DFT results

PBEsol predicts that a slab cut parallel to the (001) plane of cadmium oxide (~7 Å thick, outermost Cd replaced by Mg) has a theoretical E_g (direct) of 2.317 eV. PBEsol gives the (010) surface of CdZnSe2 [Cm] (4.1 Å film) a mean nearest-neighbor separation of 2.418 Å, a geometric slab thickness excluding atomic radii of 2.962 Å and a min. internuclear distance of 2.364 Å. PBEsol predicts that the (010) surface of Sn2SiGe3 [Cm] (6.3 Å film, hydrogen-capped) has a CBM depth below vacuum of 3.43 eV. optB86b-vdW gives a V(Ti) (q = 0) center (site 3 of 3) in MoTi3Si4 [Pmmm] (32-atom supercell, -1.5% in-plane biaxial strain, (010)-oriented in the ordered crystal's frame, pure-element reservoirs) (remark: doubtful: it includes the strain energy of another functional's geometry) a formation enthalpy of 1.78 eV. PBEsol gives the (110) facet of B2 cesium chloride (slab thickness = 8.6 Å) a surface energy σ of 0.17 J/m². PBEsol predicts that the (010) facet of AlGa2P2As [Cm] (slab thickness = 5.9 Å) has a CBM depth below vacuum of 5.09 eV. r2SCAN predicts that a (110) film of FeN (about 9 Å thick, with Mn for the outermost Fe) has a mean density of states in a window of roughly ±0.2 eV centred on E_F of 0.470 states/eV per atom. PET-OMat-S (machine-learned potential) gives a neutral S vacancy (next to 1 Cd and 3 Zn) in CdZn2S2Se [P3m1] (24-atom cell, from the pure elements) a formation enthalpy of 3.08 eV. PBE+D3(BJ) predicts that a 2D form of indium monotelluride [R3m] (1-layer-thick film) has a formation enthalpy of -0.19 eV per atom. RPBE predicts that InNi2Sb [Pmn2_1] has a formation enthalpy of -0.04 eV per atom. PBE predicts that the (001) facet of CuAgMg2As2 [P-4m2] (slab thickness = 6.6 Å) (remark: doubtful) has a mean density of states in a window of roughly ±0.2 eV centred on E_F of 0.079 states/eV per atom. HSE06@PBE predicts that the (010) facet of orthorhombic zinc silicon nitride [Pna2_1] (slab thickness = 15.8 Å) has a theoretical electronic band gap of 3.94 eV. PBE gives Ni2CoSi6 [Immm] a mean density of states in a window of roughly ±0.2 eV centred on E_F of 0.161 states/eV per atom. rev-vdW-DF2 predicts that a sheet of C [R-3m] (3 layers) (remark: doubtful) has an electron work function of 4.45 eV. In the lab, C (graphene) shows a work function of 4.5 eV (monolayer, neutral graphene). PBE0@PBE predicts that the (10-10) surface of wurtzite ZnO [P63mc] (5.7 Å film) has a VBM depth below vacuum of 7.81 eV. Measurements on the (10-10) surface of ZnO (P63mc) find an ionisation energy of 7.82 eV ((10-10) face). PBE predicts that W5TaN6 [P3m1] has a mean density of states in a window of roughly ±0.4 eV centred on E_F of 0.690 states/eV per atom. r2SCAN predicts that the (11-20) surface of PbGeSi4 [P3m1] (4.1 Å film) (remark: doubtful: it includes the strain energy of another functional's geometry) has a surface energy σ of 0.92 J/m². PBEsol gives Fe3Re [P6_3/mmc] a mean density of states in a window of roughly ±0.2 eV centred on E_F of 1.048 states/eV per atom. RPBE predicts that the (010) facet of SnGeO4 [Cmmm] (slab thickness = 9.8 Å) (remark: doubtful: it includes the strain energy of another functional's geometry) has a surface energy σ of 0.82 J/m². HSE06@PBE gives the (001) surface of rock-salt YN [Fm-3m] (7.3 Å film) a CBM depth below vacuum of 2.45 eV. PBEsol gives a (001) film of HfO2 (about 10 Å thick) a CBM depth below vacuum of 2.41 eV. PW91 gives BiCa2 [I4/mmm] a theoretical electronic band gap of 0.00 eV. PBE gives a Ru(Ta) center in chromium tantalate [Cmmm] (sublattice concentration 1/4) (remark: doubtful) a total spin moment per cell of 9 Bohr magnetons and a largest local spin magnetic moment μ_spin of 2.472 Bohr magnetons. PBEsol gives a V(Si) (q = 0) center (site 2 of 14) in GeSi14C [P3m1] (48-site supercell) a mean outward displacement of first-shell atoms from the defect site of -0.411 Å and a largest host-atom relaxation distance of 0.671 Å.